Lattice constant a, by material and method

Na2H4BO4Cl (P4/nmm): calculated: r²SCAN 7.222 Å; HSE06 7.279 Å; GGA-PBEsol 7.22 Å | experiment: 7.26 Å (teepleite)
α-Co (P63/mmc): calculated: AM05 2.455 Å; PBE+D3 2.47 Å; r²SCAN 2.467 Å; LDA 2.429 Å; GGA-PBE 2.492 Å | experiment: 2.51 Å (hcp, 298 K); 2.507 Å (X-ray diffraction)
paraelectric PbBi2Nb2O9: calculated: PBE+D3(BJ) 3.925 Å | experiment: 3.887 Å (diffraction)
Sr2CoO2Br2 (I4/mmm): calculated: PBE+D3(BJ) 4.037 Å; r2SCAN+D3(BJ) 4.053 Å | experiment: 4.089 Å (powder X-ray diffraction)
TaN (P63/mmc): calculated: r²SCAN 2.948 Å; GGA-PBE 2.92 Å; LDA 2.872 Å; GGA-PBEsol 2.892 Å | experiment: 3.048 Å (diffraction)
NdPdSb2 (P4/nmm): calculated: GGA-PBEsol 4.386 Å | experiment: 4.44 Å (diffraction)
TbCu4Au (F-43m): calculated: GGA-PBEsol 7.009 Å; GGA-PBE 7.157 Å | experiment: 7.134 Å (AuBe5 type, 298 K, annealed at 500 C, value read from a graph, X-ray powder diffraction); 7.175 Å (AuBe5 type)
LiCdVF6 (P-31c): calculated: PBE+U 5.236 Å | experiment: 5.131 Å (LiCaAlF6 type); 5.13 Å (powder X-ray diffraction)
LaPd2Al3 (P6/mmm): calculated: r²SCAN 5.495 Å; GGA-PBEsol 5.464 Å | experiment: 5.508 Å (diffraction)
LaPb3 (Pm-3m): calculated: GGA-PBEsol 4.88 Å | experiment: 4.903 Å (ordered Cu3Au type); 4.902 Å (L1_2)
RbNdTe2 (R-3m): calculated: GGA-PBEsol 4.573 Å | experiment: 4.598 Å (single crystal, single-crystal X-ray diffraction)
GdAu2In (Fm-3m): calculated: GGA-PBEsol 6.926 Å | experiment: 6.94 Å